Computed values

[rev-vdW-DF2] La4Ge2Cl3 in P-3m1: formation energy = -1.65 eV/atom
[r2SCAN0] monoclinic BaSi(PO₄)₂ in C2/m: theoretical least direct gap = 8.64 eV, density = 3.99 g/cm³, energy above competing phases = -22 meV/atom
[r2SCAN, with independent particles] hexagonal Cu₂HfGa in P6₃/mmc: film's extinction coefficient k at 365 nm = 2.72, film's refractive index n at 365 nm = 2.87
[PBEsol] monoclinic CuGe₂As₃(101) slab in Cc: surface energy = 0.68 J/m2
[r2SCAN] Ag2BeSnS4 in I-4: electronic permittivity by r2SCAN = 6.70
[BSE on r2SCAN] tetragonal Ag₂GaAlS₄ in I4̄: linear dichroism of the S K edge = 0.05 Mb, depth of the S K edge's first peak under the conduction band by the Bethe-Salpeter equation = -1.5 eV
[r2SCAN] Cr3Si-type Mo₃Si(210) slab: work function = 4.43 eV
[Boltzmann equation in r2SCAN+rVV10] orthorhombic CoPSe in Pbca: share of the lattice thermal conductivity that is tunnelling between modes at 300 K by the Boltzmann equation in r2SCAN = 0.73 %, ratio of the best direction's lattice thermal conductivity to the worst's at 300 K by the Boltzmann equation in r2SCAN = 1.31, lattice thermal conductivity in its worst direction at 300 K by the Boltzmann equation in r2SCAN = 22.11 W/(m K), mean width of the phonons, as a share of their frequency, at 300 K by the Boltzmann equation in r2SCAN = 0.21 %, mean lattice thermal conductivity at 300 K by the Boltzmann equation in r2SCAN = 26.47 W/(m K)
[HSE06] orthorhombic BaAg₂SiS₄ in I222: complexity factor of the electrons in HSE06 = 1, electron mass in HSE06, in the lightest direction = 0.22 mₑ, electron mass in HSE06, in the heaviest direction = 0.43 mₑ, least vertical distance from the electrons' band to the next, near its edge, in HSE06 = 1.35 eV, assured complexity factor of the electrons in HSE06 = 1, assured density-of-states mass of the electrons in HSE06 = 0.29 mₑ
[r2SCAN+rVV10] tetragonal Ca₄Te₃Se in P4̄m2: density = 3.56 g/cm³, energy above competing phases = 302 meV/atom, cohesive energy = 4.11 eV/atom
[r2SCAN with spin-orbit coupling] hexagonal KSnSb in P6₃mc, temperature: 600, doping: 19: conductivity mass with 10¹⁹ electrons per cm³ at 600 K = 0.27 mₑ, peak power factor with electrons at 600 K for 10 fs = 46.3 μW/(cm K²), peak power factor with electrons at 600 K for 10 fs along the best axis = 58.2 μW/(cm K²), conductivity mass with 10¹⁹ holes per cm³ at 600 K = 0.38 mₑ, peak power factor with holes at 600 K for 10 fs = 10.2 μW/(cm K²), peak power factor with holes at 600 K for 10 fs along the best axis = 21.1 μW/(cm K²)
[r2SCAN+U] Bi2Fe4O9 in Pbam: gain of a non-collinear order over the lowest collinear one = 5.5 meV per magnetic atom, gain of a non-collinear order with the crystal held = 6.5 meV per magnetic atom, gain of a non-coplanar order over the lowest flat or collinear one = 0.0 meV per magnetic atom, gain of the lowest order found, collinear or not, over the try's own = 5.5 meV per magnetic atom, net moment per magnetic atom with spins free to turn = 0.00 μB, magnetisation with spins free to turn = 0.00 T
[anisotropic Eliashberg theory in r2SCAN] orthorhombic Ho₃Pd₃Ga₈ in Immm: superconducting temperature by anisotropic Eliashberg theory in r2SCAN = 0.1 K
[r2SCAN+rVV10, from the Fermi surface] rhombohedral Cs₂Pd₂Sn in R3̄m: mean plasma frequency = 3.54 eV
[HSEsol] tetragonal MgHgCd₂Se₄ in I4̄2m: theoretical band gap = 1.51 eV
[HSE06] monoclinic Mg₂GaSbN₄ in Pc: theoretical band gap = 2.89 eV
[r2SCAN+rVV10] cubic HfZn(111) slab in Pm3̄m: surface energy = 2.35 J/m2
[G0W0 from r2SCAN] rhombohedral Ni₄Be₃Si in R3̄m: lifetime of electrons at 2 eV by G0W0 = 5.6 fs, inelastic mean free path of electrons at 2 eV by G0W0 = 6.3 nm, inelastic mean free path of electrons at 5 eV by G0W0 = 1.98 nm, lifetime of holes at 2 eV by G0W0 = 4.8 fs, inelastic mean free path of holes at 2 eV by G0W0 = 0.8 nm
[r2SCAN] orthorhombic HfTiGe₄ in Amm2: volume = 17.0 Å³/atom
[r2SCAN+U] orthorhombic Ra₂Cu₃O₅ in Cmmm: volume = 15.9 Å³/atom
[strained cells' stresses (r2SCAN)] BaYCuS3 in Cmcm: longitudinal modulus, as AMSET was given it = 100 GPa
[r2SCAN] rhombohedral ScTiN₂ in R3̄m: spin polarisation of the current, negative for the minority spin = 0.00 %, lowest plasma frequency of any direction = 5.59 eV, highest plasma frequency of any direction = 5.74 eV, resistivity times mean free path = 9.9 10⁻¹⁶ Ω m², resistivity times mean free path, along the best axis = 9.9 10⁻¹⁶ Ω m², resistivity times mean free path, along the worst axis = 9.9 10⁻¹⁶ Ω m²
[r2SCAN+rVV10, with independent particles] rhombohedral Ba₂Ni₂Cu in R3̄m: film's extinction coefficient k at 248 nm = 1.55, film's refractive index n at 248 nm = 0.98
[r2SCAN+rVV10] monoclinic Ba₂SiTe₄ in P2₁/m: magnetic moment = 0.00 μB/atom
[PBEsol] orthorhombic Hf₃GaO in Cmcm, wavelength: 555, thickness: 200: yellowness b* = 0.0, chroma C* = 3, share of sunlight that a flat surface absorbs = 45 %, transmittance of daylight through a film 200 nm thick = 0.00 %, width of the hyperbolic range of photon energy = 0.00 eV, contrast of the reflectance between polarisations at 555 nm = 6 points
[r2SCAN] CuAl2-type Zr₂Ni: volume = 18.3 Å³/atom [measured: volume = 18.47 Å³/atom (diffraction)]
[r2SCAN] orthorhombic Hf₃CN₂ in Immm: density = 13.40 g/cm³, energy above competing phases = 1 meV/atom, cohesive energy = 7.79 eV/atom, states at Fermi level = 0.25 per eV per atom
[r2SCAN+rVV10] keithconnite (Pd₂₀Te₇), (112̄3)-oriented surface: surface energy = 1.23 J/m2
[r2SCAN+rVV10] zinc-blende ZnS in F-43m: formation energy = -0.98 eV/atom [measured: formation enthalpy = -202.9 kJ/mol (sphalerite, 298 K)]
[Boltzmann equation in r2SCAN, with Ba's mass set to 40.1] orthorhombic BaGe₂O₅ in Cmce, temperature: 300, mass of: Ba, mass: 40.1: mean lattice thermal conductivity at 300 K by the Boltzmann equation in r2SCAN, with one element's mass changed = 5.71 W/(m K), lattice thermal conductivity in its best direction at 300 K by the Boltzmann equation in r2SCAN, with one element's mass changed = 7.64 W/(m K), lattice thermal conductivity in its worst direction at 300 K by the Boltzmann equation in r2SCAN, with one element's mass changed = 2.71 W/(m K), ratio of the best direction's lattice thermal conductivity to the worst's at 300 K by the Boltzmann equation in r2SCAN, with one element's mass changed = 2.82, mean lattice thermal conductivity with one isotope of each element at 300 K by the Boltzmann equation in r2SCAN, with one element's mass changed = 5.76 W/(m K), mean width of the phonons, as a share of their frequency, at 300 K by the Boltzmann equation in r2SCAN, with one element's mass changed = 1.55 %
[HSE06+D3] tetragonal AgZn₂AlTe₄ in I4̄2m: theoretical least direct gap = 2.21 eV, density = 5.68 g/cm³, energy above competing phases = 5 meV/atom
[r2SCAN+rVV10] tetragonal AcIr₂In₂(110) slab in P4/nmm: surface energy = 1.42 J/m2